We ran HSE06@PBE on a neutral sulfur vacancy defect in S2 Sn1 (space group I$\bar{4}$2d, #122) (supercell size: 30 atoms) and found that its calculated widest gap in the density of states around E$_F$ is 2.485 eV and its calculated energy of the lowest unoccupied state relative to the highest occupied state is 2.485 eV. When undoped S2 Sn1 (P-3m1) is measured, the band gap is 2.31 eV.

We ran r²SCAN on ordered InP$_{0.6}$As$_{0.4}$ (space group Cm, #8) and found that its calculated widest gap in the density of states around E$_F$ is 0.615 eV and its calculated energy of the lowest unoccupied state relative to the highest occupied state is 0.615 eV. In the lab, InP0.6As0.4 (alloy, F-43m) shows a band gap of 0.93 eV (film, 4 K, photoluminescence).

We ran HSE06 on a neutral aluminum vacancy defect in wurtzite AlP (space group P6$_3$mc, #186) (supercell size: 36 atoms) (remark: doubtful: the moment doesn't fit the electron count, so bands are partly filled on this k-mesh) and found that its calculated widest gap in the density of states around E$_F$ is 1.637 eV, its calculated energy of the lowest unoccupied state relative to the highest occupied state is 0.000 eV, its net spin magnetic moment per cell is 1.5 μB and its largest on-site spin moment is 0.322 μB. In experiments on undoped AlP (F-43m), the band gap is 2.45 eV (300 K).

When rutile TiO2 (space group P42/mnm) is calculated with WC, the calculated widest gap in the density of states around E$_F$ is 1.787 eV and the calculated energy of the lowest unoccupied state relative to the highest occupied state is 1.787 eV. Measurements on it find a band gap of 3.02 eV (rutile, direct).

We ran LDA on ordered Al$_{0.5}$In$_{0.5}$GaO$_3$ (space group R3, #146) and found that its calculated widest gap in the density of states around E$_F$ is 2.597 eV and its calculated energy of the lowest unoccupied state relative to the highest occupied state is 2.597 eV.

When substitutional gallium on the cadmium site in Cd1 Cr2 S4 (space group I4$_1$/amd, #141) (1 out of 4) is calculated with HSE06 (remark: doubtful: the moment doesn't fit the electron count, so bands are partly filled on this k-mesh), the calculated widest gap in the density of states around E$_F$ is 1.600 eV, the calculated energy of the lowest unoccupied state relative to the highest occupied state is 0.000 eV, the net spin magnetic moment per cell is 24.5 μB and the largest on-site spin moment is 3.224 μB. Measurements on undoped Cd1 Cr2 S4 (spinel, Fd-3m) find an optical gap of 1.57 eV (absorption edge).

When substitutional gallium on the hafnium site in Ba3 Hf2 O9 Zr1 (space group P4/mmm, #123) (1 out of 4) is calculated with HSE06, the calculated widest gap in the density of states around E$_F$ is 4.657 eV, the calculated energy of the lowest unoccupied state relative to the highest occupied state is 0.000 eV and the largest on-site spin moment is 0.115 μB.

When substitutional phosphorus on the oxygen site in O1 Rb1 Tl1 (space group P4/nmm, #129) (1 out of 8) is calculated with rSCAN, the calculated widest gap in the density of states around E$_F$ is 0.371 eV and the calculated energy of the lowest unoccupied state relative to the highest occupied state is 0.000 eV.

We ran GGA-PBE on stishovite (SiO$_2$) (space group P4$_2$/mnm, #136) and found that its calculated widest gap in the density of states around E$_F$ is 5.540 eV and its calculated energy of the lowest unoccupied state relative to the highest occupied state is 5.540 eV. Measurements on it find an optical gap of 8.75 eV (single crystal, 290 K, optical absorption threshold).

When substitutional sulfur on the nitrogen site in baddeleyite-type TaNO (S doping level: 25%) is calculated with GGA-PBE, the calculated widest gap in the density of states around E$_F$ is 1.532 eV and the calculated energy of the lowest unoccupied state relative to the highest occupied state is 0.000 eV. Experimentally, undoped TaNO (P21/c) has a band gap of 2.5 eV (approximate value).

When substitutional oxygen on the nitrogen site (site 1 of 2) in beta-Si$_3$N$_4$ (1 out of 16) is calculated with SCAN, the calculated widest gap in the density of states around E$_F$ is 4.801 eV and the calculated energy of the lowest unoccupied state relative to the highest occupied state is 0.000 eV. Experiment gives undoped Si3N4 (amorphous) a band gap of 5.0 eV (stoichiometric).

We ran GFN1-xTB (tight binding) on ordered CuI$_{0.25}$Br$_{0.75}$ (space group P$\bar{4}$3m, #215) and found that its calculated widest gap in the density of states around E$_F$ is 2.246 eV and its calculated energy of the lowest unoccupied state relative to the highest occupied state is 2.246 eV.

We ran PBE+D3 on a neutral antimony vacancy defect in Sb2 Se2 Te1 (space group R$\bar{3}$m, #166) (supercell size: 35 atoms) and found that its calculated widest gap in the density of states around E$_F$ is 0.359 eV and its calculated energy of the lowest unoccupied state relative to the highest occupied state is 0.000 eV.

When C substituting for N (site 6 of 6) in Ga5AlN6 (space group P3m1) (1 in 18) is calculated with LDA, the calculated widest gap in the density of states around E$_F$ is 1.858 eV and the calculated energy of the lowest unoccupied state relative to the highest occupied state is 0.000 eV.

We ran HSE06 on ordered Sc$_{0.5}$In$_{0.25}$Al$_{0.25}$N (space group R$\bar{3}$m, #166) and found that its calculated widest gap in the density of states around E$_F$ is 2.569 eV and its calculated energy of the lowest unoccupied state relative to the highest occupied state is 2.569 eV.

We ran HSE06@PBE on a neutral germanium-on-silicon antisite defect (4-fold site) in Ge1 N4 Si2 (space group Imma, #74) (supercell size: 28 atoms) and found that its calculated widest gap in the density of states around E$_F$ is 3.333 eV and its calculated energy of the lowest unoccupied state relative to the highest occupied state is 3.333 eV.

We ran GGA-PBEsol on substitutional bromine on the sulfur site in wurtzite CdS (Br doping level: 25%) and found that its calculated widest gap in the density of states around E$_F$ is 0.331 eV and its calculated energy of the lowest unoccupied state relative to the highest occupied state is 0.000 eV. In the lab, undoped CdS (wurtzite, P63mc) shows a band gap of 2.42 eV (at Γ).

We ran PBE0 on Fe substituting for Zr in cubic BaZrO3 (space group Pm-3m) (25% Fe) (remark: doubtful) and found that its calculated widest gap in the density of states around E$_F$ is 2.024 eV. As measured, undoped BaZrO3 (cubic perovskite, Pm-3m) has a band gap of 5.33 eV.

We ran HSE06 on a neutral oxygen vacancy defect in cubic Lu$_2$O$_3$ (supercell size: 40 atoms) and found that its calculated widest gap in the density of states around E$_F$ is 3.317 eV and its calculated energy of the lowest unoccupied state relative to the highest occupied state is 2.114 eV. In experiments on undoped Lu2O3 (Ia-3), the band gap is 5.5 eV (optical edge).

We ran HSE06@PBE on a neutral As-on-Al antisite in GaAl3As3Sb (space group R3m) (32-atom cell) and found that its calculated widest gap in the density of states around E$_F$ is 0.532 eV and its calculated energy of the lowest unoccupied state relative to the highest occupied state is 0.532 eV.

When substitutional indium on the cadmium site in ordered Cd$_{0.5}$Zn$_{0.5}$S (space group P$\bar{4}$m2, #115) (In doping level: 25%) is calculated with GGA-PBEsol, the calculated widest gap in the density of states around E$_F$ is 0.905 eV and the calculated energy of the lowest unoccupied state relative to the highest occupied state is 0.000 eV.

We ran r2SCAN+rVV10 on SiGe2N4 (space group P21/m) and found that its calculated widest gap in the density of states around E$_F$ is 3.351 eV and its calculated energy of the lowest unoccupied state relative to the highest occupied state is 3.351 eV.

We ran PBE0@PBE on rhombohedral Sb2Te3 (space group R-3m) (under +3% of biaxial strain in the (0001) plane) and found that its calculated widest gap in the density of states around E$_F$ is 0.626 eV. As measured, unstrained Sb2Te3 (R-3m) has a band gap of 0.28 eV.

When In3GaN4 (space group P3m1) is calculated with PBE0, the calculated widest gap in the density of states around E$_F$ is 1.591 eV and the calculated energy of the lowest unoccupied state relative to the highest occupied state is 1.591 eV.